Simulation summary

Task: estimate the PBEsol result for an Al-on-Ge substitution (site 2 of 4) in Ge4Si3C in R3m (substitution level 1/16).
Answer: lattice constant a 3.763 Å, lattice constant c 37.39 Å, mean distance from the doped site to its 4 nearest neighbours 2.373 Å and change in volume per atom 0.239 %

Task: estimate the LDA result for the neutral Al vacancy (site 2 of 2) in GaAl2N3 in P6_3mc (relative to the pure elements, supercell of 48 atoms) (remark: doubtful: it includes the strain energy of another functional's geometry).
Answer: formation energy 9.70 eV

Q: What does PBE give for a (11-20) slab of SrCdZnAs2 in P3m1 (6.5 Å thick layer)?
A: The ionization energy is 3.91 eV.

Q: What does HSE06 give for a (11-20) slab of InGaPAs in R3m (4.1 Å thick layer)?
A: The ionization energy is 5.77 eV.

Task: estimate the r²SCAN result for the neutral W vacancy in TaWO4 in Cmmm (24 atoms/cell).
Answer: density of states within about 0.4 eV of the Fermi level 0.259 states/eV per atom

In experiments on BN (F-43m), the volume is 5.91 Å³/atom (diffraction).
Q: What does LDA give for boron nitride in P-6m2?
A: The volume is 8.7 Å³/atom.

Task: estimate the PET-OMat-S (machine-learned potential) result for PtPd5Si3 in Amm2.
Answer: volume 14.5 Å³/atom

Task: estimate the MACE-MPA-0 (machine-learned potential) result for YSiGeTaO8 in I-4m2.
Answer: bulk modulus 179 GPa

Task: estimate the PBE result for the (111) surface of Cs2TaCl6 in Fm-3m (18.4 Å film).
Answer: surface energy 0.06 J/m2

Task: estimate the LDA result for PbSnBr6 in R3.
Answer: calculated smallest direct gap 1.431 eV

Q: What does SevenNet-l3i5 (machine-learned potential) give for a (110) slab of cubic cadmium telluride in F-43m (6.8 Å thick layer)?
A: The surface energy is 0.20 J/m2.

Task: estimate the PET-MAD-S 1.6 (machine-learned potential) result for Ag3CrO4Br in P4/nmm.
Answer: bulk modulus 58 GPa

Q: What does HSE06 give for a (11-20) slab of InAlSbBi in R3m (9.2 Å thick layer)?
A: The electron affinity is 3.65 eV.

Task: estimate the PBE+D3(BJ) result for a P-on-Se substitution (site 1 of 4) in In3GaSe4 in P3m1 (substitution level 1/16).
Answer: substitution energy 1.68 eV

Task: estimate the PBE result for Sb substituting for Cd in CdZn3S4 in P3m1 (1 in 4) (remark: doubtful: the moment doesn't fit the electron count, so bands are partly filled on this k-mesh).
Answer: net spin moment of the cell 0.889 μB and largest spin moment on one atom 0.163 μB

Task: estimate the r²SCAN result for a (100) slab of Ga3As2P in I-4m2 (10.0 Å thick layer).
Answer: ionization energy 5.25 eV

As measured, SiO2 (amorphous) has an ionisation energy of 9.4 eV.
Task: estimate the LDA result for a (001) slab of cristobalite silica in P4_12_12 (5.2 Å thick layer).
Answer: ionization energy 7.94 eV

Q: What does PBEsol give for a (001) slab of TiGeSi in P2/c (6.5 Å thick layer)?
A: The mean distance to the nearest neighbour is 2.543 Å, the distance between the film's outermost nuclei is 4.783 Å and the shortest distance between two atoms is 2.450 Å.

Q: What does SevenNet-0 (machine-learned potential) give for a (010) slab of monoclinic sodium hydroxide (8.4 Å thick layer) (remark: doubtful)?
A: The surface energy is 0.41 J/m2.

Task: estimate the r²SCAN result for an isolated sheet of Hf3ZrSe6S2.
Answer: hole mass (harmonic mean over directions) 0.210 m_e and energy of mixing from Hf3ZrS8 and Hf3ZrSe8 as such sheets -1.630 meV/atom

Q: What does TPSS give for ZrTaAlC in P-3m1?
A: The density of states within about 0.4 eV of the Fermi level is 0.355 states/eV per atom.

Task: estimate the PBE result for a (101) slab of Ir2ZnB2 in I4/mmm (8.7 Å thick layer).
Answer: mean distance to the nearest neighbour 2.198 Å, distance between the film's outermost nuclei 7.982 Å and shortest distance between two atoms 2.045 Å

Task: estimate the PBE result for a (100) slab of Ru2CoCuAl2 in Cmmm (8.2 Å thick layer).
Answer: density of states within about 0.2 eV of the Fermi level 1.093 states/eV per atom, spin polarisation near the Fermi level -33.17 % and largest spin moment on one atom 1.447 μB

Q: What does PBE+D3(BJ) give for a (11-20) slab of Zn3S2Se in P3m1 (5.8 Å thick layer)?
A: The ionization energy is 5.84 eV.